Calculated properties

Within r²SCAN, monoclinic Bi₂O₅Te (010) (Cm) is found to have a surface energy of 0.4 J/m2. Within r²SCAN, rhombohedral Ga₃In₅Sr₃BaGe₁₅ (R3) is found to have an energy of formation of -0.3 eV/atom. Within r2SCAN+rVV10, cubic Sn₃S₄ (Pm3̄m) is found to have a density of 4.91 g/cm³, an energy above competing phases of 222 meV/atom, a cohesive energy of 3.54 eV/atom and a states at Fermi level of 0.46 per eV per atom. Within r²SCAN, orthorhombic Ga₂Ni₂CoGe (P2₁2₁2₁) is found to have a volume of 12 Å³/atom. When GaFe3 (Pm-3m) is measured, the volume is 12.67 Å³/atom (diffraction). Within r2SCAN, at 300 K with vibrations, L12 GaFe₃ is found to have a volume at 300 K with vibrations by r2SCAN of 12.23 Å³ per atom. Within r²SCAN, orthorhombic GaSc₂Si (Amm2) is found to have a shear modulus of 67 GPa and a Young's modulus of 163 GPa. Within r²SCAN, tetragonal ordered YSe₀.₂S₀.₈ (I4/m) (spin-orbit: if heavy) is found to have a phonon-limited resistivity at 300 K along the best direction in r2SCAN, with any correction for spin-orbit coupling of 31.74 μΩ cm, a ratio of the highest to the lowest resistivity by direction in r2SCAN, with any correction for spin-orbit coupling of 1.15, a phonon-limited resistivity at 77 K by Ziman's formula in r2SCAN, with any correction for spin-orbit coupling of 6.58 μΩ cm, a rise of the phonon-limited resistivity with temperature at 300 K in r2SCAN, with any correction for spin-orbit coupling of 0.352 % per K, a Drude lifetime of the electrons at 300 K in r2SCAN, with any correction for spin-orbit coupling of 4.3 fs and a plasma energy in r2SCAN, with any correction for spin-orbit coupling of 5.71 eV. orthorhombic Al₃CuPd (Cmcm) was studied in r²SCAN, where its energy of formation equals -0.5 eV/atom. Within TASK, AgIn2AsS2 (P-4m2) is found to have a calculated excess of the least direct gap over the band gap in TASK of 0.00 eV. As measured, Y2Te3 (Fddd) has an electron mobility of 140 cm²/(V s). Within AMSET without the carriers' screening of phonons (r2SCAN's bands fitted to HSE06's, with spin-orbit coupling), orthorhombic Y₂Te₃ (Immm) (temperature: 300, bands: hse06, carriers: electrons, doping: 19) is found to have a mobility of electrons at 300 K by AMSET of 81 cm²/(V s), a mobility of electrons at 300 K by AMSET along the second-best axis of 89 cm²/(V s), a share of polar phonons in the pure crystal's scattering of electrons at 300 K of 98 %, a rate at which polar phonons scatter electrons in the pure crystal at 300 K of 70.9 per ps, a mobility with 10¹⁹ electrons per cm³ at 300 K by AMSET of 62 cm²/(V s) and a conductivity with 10¹⁹ electrons per cm³ at 300 K by AMSET of 100 S/cm. tetragonal PdLiH₂ (P4/mmm) (spin-restricted) was studied in r²SCAN, where its density equals 5.40 g/cm³, its cohesive energy equals 2.97 eV/atom and its states at Fermi level equals 0.108 per eV per atom. Within AMSET (on r2SCAN's bands), HgZnSe2 (Pna21) (wavelength: 670, thickness: 2500, diameter: 30, bias: 5, gap: HSE06, bands: semilocal) is found to have a mobility of electrons in the photodiode of 978.2 cm²/(V s) and a mobility of holes in the photodiode of 16.8 cm²/(V s). Within HSE06, trigonal BiGeTe₄ (P3̄m1) is found to have a calculated band gap of 0.9 eV. Within r2SCAN+rVV10, the (001) surface of Ag3Br (Pmma) is found to have a surface energy of 0.2 J/m2. rhombohedral Hf₆O (R3̄) was studied in r²SCAN, where its density equals 13.28 g/cm³, its energy above competing phases equals -23 meV/atom, its cohesive energy equals 6.73 eV/atom and its states at Fermi level equals 0.26 per eV per atom. Mg2MnCu3Sb3 (Imm2) (double counting: fixed, bands: r2scan, kelvin: 600) was studied in r2SCAN+DMFT at 600 K with a fixed double counting (remark: sensitive to the assumed scattering), where its paramagnet's power factor at 600 K by DMFT equals 14.7 μW/(cm K²). Within r²SCAN, tetragonal HgAgPd₂ (I4/mmm) is found to have a density of 12.92 g/cm³, an energy above competing phases of -16 meV/atom, a cohesive energy of 3.07 eV/atom and a states at Fermi level of 0.23 per eV per atom. Within r2SCAN+rVV10, trigonal Bi₂Pb₃Te₆ (112̄4) (P3₁12) is found to have a surface energy of 0.3 J/m2. rhombohedral Ti₃ZrN₃ (R3m) was studied in anisotropic Eliashberg theory in r2SCAN, where its superconducting temperature by anisotropic Eliashberg theory in r2SCAN, with any correction for spin-orbit coupling equals 3.7 K. orthorhombic GaOs₂ReGe₄ (Pnn2) was studied in r²SCAN, where its shear modulus equals 105 GPa and its Young's modulus equals 268 GPa. Within r2SCAN, harmonic, tetragonal InCdBeAgPo₄ (I4̄) is found to have a lowest optical phonon at Γ (negative if imaginary) by r2SCAN of 29 cm⁻¹, a highest phonon at Γ without the LO shift by r2SCAN of 400 cm⁻¹, a lowest phonon among the waves that double the cell (negative if imaginary) by r2SCAN of 21 cm⁻¹, a most imaginary phonon (negative, or 0 if there is none) by r2SCAN of 0 cm⁻¹, a highest phonon by r2SCAN of 407 cm⁻¹ and a mean phonon frequency by r2SCAN of 118 cm⁻¹. orthorhombic Au₂BaSiSe₄ (I222) was studied in r2SCAN+rVV10, where its shear modulus equals 11 GPa and its Young's modulus equals 30 GPa. Within G0W0@r2SCAN, tetragonal GeP is found to have a lifetime of electrons at 2 eV by G0W0 of 19.8 fs, an inelastic mean free path of electrons at 2 eV by G0W0 of 16.4 nm, an inelastic mean free path of electrons at 5 eV by G0W0 of 3.6 nm, a lifetime of holes at 2 eV by G0W0 of 14.9 fs and an inelastic mean free path of holes at 2 eV by G0W0 of 12.9 nm. Within r²SCAN, hexagonal InNiO₃ (P6₃/mmc) is found to have a calculated band gap of 0.0 eV.